Computed values

FeCuBr2I2 (space group P1, No. 1), -1% biaxial strain in the (010) plane
functional: PET-OMat-S (machine-learned potential)
mean atomic volume: 35.4 Å³/atom

Al3Cu2Ni2 (space group I4mm, No. 107), +2.4% biaxial strain in the (001) plane
functional: r²SCAN
strain along the (001) plane normal: -3.069 %

Al7Cd (space group Fm-3m, No. 225)
functional: PBEsol
mean atomic volume: 17.0 Å³/atom

GeIBr2 (space group C2/m)
functional: rev-vdW-DF2
theoretical band gap: 1.82 eV

CdSbO2F (space group P21/m)
functional: LDA
hole effective mass (harmonic mean over directions): 0.814 m_e

C17H10N5O8S4 (space group P-1, No. 2)
functional: optB88-vdW
remark: doubtful: it includes the strain energy of another functional's geometry
formation enthalpy: -0.18 eV atom⁻¹

wurtzite GaAs, +1.5% biaxial strain in the (11-20) plane
functional: bond-order (force field)
mean atomic volume: 23.2 Å³/atom
experiment: unstrained GaAs (F-43m): volume 22.59 Å³/atom (diffraction)

MoP (space group P63/mmc, No. 194), -2% biaxial strain in the (0001) plane
functional: r²SCAN
mean atomic volume: 14.1 Å³/atom
experiment: unstrained MoP (P-6m2): volume 14.35 Å³/atom (diffraction)

AgCNS (space group C2/c)
functional: CAM-B3LYP
theoretical minimum direct energy gap: 6.825 eV

Ru6PdPtSi4 (space group Pm, No. 6)
functional: r²SCAN
mean atomic volume: 13.3 Å³/atom

Ni7W (space group P-6m2, No. 187)
functional: MS-B86bl
reflectivity at 589 nm: 64.24 %
refractive index at a wavelength of 589 nm: 3.970
optical constant k at λ = 589 nm: 4.439
refractive index at a wavelength of 193 nm: 1.191
optical constant k at λ = 193 nm: 1.762

TiSiC2 (space group P-4m2)
functional: PET-MAD-S 1.6 (machine-learned potential)
elastic modulus C44: 87.26 GPa
Poisson's ratio ν_H in the Hill approximation: 0.311
longitudinal acoustic velocity (polycrystalline average): 9.168 km/s
speed of sound (shear waves, polycrystal): 4.801 km/s
Debye temperature Θ_D from the average sound velocity: 704.6 K

TiCaSeO6 (space group P-31c, No. 163)
functional: r²SCAN
hole effective mass (harmonic mean over directions): 4.176 m_e
energy relative to the ordered P312 structure: -3.224 meV/atom

MoCaF6 (space group Fm-3m, No. 225)
functional: OFR2
net spin moment: 0.25 μB per atom

NbRu3 (space group I4/mmm), -2.4% uniaxial strain along [001]
functional: HSE06
theoretical band gap: 0.00 eV
experiment: unstrained NbRu3 (phase not stated): band gap 0 eV (a metal, no gap)

Co8CuW2Ti (space group P3m1, No. 156)
functional: r²SCAN
formation enthalpy: 0.04 eV atom⁻¹